compound & space group & system & method & remark & result & observed \\
\hline
cubic BaZrO3 & Pm-3m & -1.5% biaxial strain in the (001) plane & PBE & - & lowest optical phonon at the zone centre (negative if imaginary) 87.00 cm⁻¹; mean electronic relative permittivity 4.871 & unstrained BaZrO3 (Pm-3m): electronic permittivity 4 \\
lutetium orthoaluminate & P63/mmc & - & r2SCAN & - & density 7.319 g/cm³; mean distance to the nearest neighbour 1.925 Å; lattice constant a 3.376 Å; mean distance from the Lu site to its 6 nearest neighbours 2.215 Å & a = 3.614, c = 10.5 Å; LuAlO3 (perovskite, Pnma): density 8.3 g/cm³ (single crystal, Ce-activated) \\
10H-ZnS & P63mc & +1.5% uniaxial strain along [0001] & Stillinger-Weber (force field) & - & volume 19.8 Å³/atom & unstrained ZnS (10-layer polytype, P63mc): volume 19.76 Å³/atom (diffraction) \\
Li2PbHfSe4 & Pmm2 & at 1 GPa & LDA & - & calculated smallest direct gap 0.468 eV & - \\
B2NP & P-6m2 & at 2 GPa & PBE+D3(BJ) & - & lattice constant a 2.906 Å; lattice constant c 6.706 Å; density 2.255 g/cm³; mean distance to the nearest neighbour 1.678 Å; shortest distance from P to its first shell of neighbours 1.678 Å; longest distance from P to its first shell of neighbours 1.678 Å & - \\
NbMo & Cmmm & -3% biaxial strain in the (001) plane & LDA & - & volume 15.5 Å³/atom & - \\
Ti2Sn & P63/mmc & at 10 GPa & PET-OMat-S (machine-learned potential) & - & volume 17.1 Å³/atom & Ti2Sn (P63/mmc) at ambient pressure: volume 17.81 Å³/atom (diffraction) \\
ZrSn2PtSe8 & C2/m & - & PET-OMAD-S (machine-learned potential) & without LO-TO splitting & highest zone-center phonon frequency 231 cm-1 & - \\